DFT results

| Compound | Symmetry | Theory | Elastic Debye temperature [K] | observed |
|---|---|---|---|---|
| LiCu₂Rh₃S₆ | R3̄ | DFT (PBEsol) | 232.9 | - |
| Sc2NO | R-3m | DFT (PBEsol) | 834.9 | - |
| Cs₂PdH₃Cl | Amm2 | LC-ωPBE | 151.5 | - |
| CoBiSe | Pmn21 | HSEsol | 334.1 | - |
| Al₂B₃P₅ | Imm2 | DFT (PBEsol) | 743.2 | - |
| MgYPdCu | F-43m | DFT (PBEsol) | 243.1 | - |
| Na₂CdS₂ | P3m1 | DFT (PBEsol) | 259.3 | - |
| Al6AsP3Sb2 | P1 | PET-MAD-S 1.6+D3(BJ) (machine-learned potential) | 387.2 | - |
| ordered Ba₀.₅Sr₀.₅Al₂O₄ | P3̄1m | DFT (PBEsol) | 490.1 | - |
| ordered Ga₀.₅Al₀.₅BAs₂ | Amm2 | PET-OMAD-S (machine-learned potential) | 424.4 | - |
| KTlGe2Br6 | R3 | DFT (PBEsol) | 117.8 | - |
| HfTiAgCu | P4mm | DFT (PBEsol) | 326.4 | - |
| LaY₂Cd | P4/mmm | DFT (PBEsol) | 199.8 | - |
| Ag₂Bi₂O₂SSe | P4mm | rVV10 | 219.1 | - |
| Al4NPAs2 | Pm | MACE-MPA-0 (machine-learned potential) | 386.3 | - |
| Nb₃Mo₃RuRh | Pmm2 | DFT (PBEsol) | 406.4 | - |
| ordered Ga₀.₅Al₀.₅P₀.₅Sb₀.₅ | Pmm2 | PET-MAD-S 1.6 (machine-learned potential) | 331.7 | - |
| ordered PbSe₀.₅S₀.₂₅Te₀.₂₅ | Cmmm | DFT (PBEsol) | 203.4 | - |
| ZnIn₂SnO₆ | R3 | DFT (PBEsol) | 416.9 | - |
| V₅Ge | Cmmm | DFT (PBEsol) | 447.9 | - |
| Cd₄Zn₂S₃Se₃ | P3m1 | DFT (PBEsol) | 220.3 | - |
| ordered Sr₂.₅Ca₁.₅RuN₄ | P1 | SevenNet-0 (machine-learned potential) | 253.0 | - |
| TaNbTi | Imma | HSE06 hybrid DFT | 253.7 | TaNbTi (alloy, Im-3m): Debye temperature 222 K (calorimetric, T³ term of normal-state heat capacity) |
| SbSAt | P2₁/m | DFT (PBEsol) | 95.02 | - |
| CdSO₄ | Cmcm | DFT (PBEsol) | 354.4 | - |
| chalcopyrite BeGeN₂ | - | r2SCAN meta-GGA | 874.2 | - |
| Pt2PdAu3 | P-3m1 | PET-OMAD-S (machine-learned potential) | 200.7 | - |
| YAuSTe | R3̄m | HSE12 | 181.7 | - |
| Sn₂AuI₇ | P1̄ | DFT (PBEsol) | 119.5 | - |
| Ni₂SnIn | P4/mmm | DFT (PBEsol) | 254.6 | - |
| Cs3RbSe2 | P-4m2 | DFT-LDA | 98.35 | - |
| Al₂BNP₂ | Cm | PET-MAD-S 1.6 (machine-learned potential) | 757.8 | - |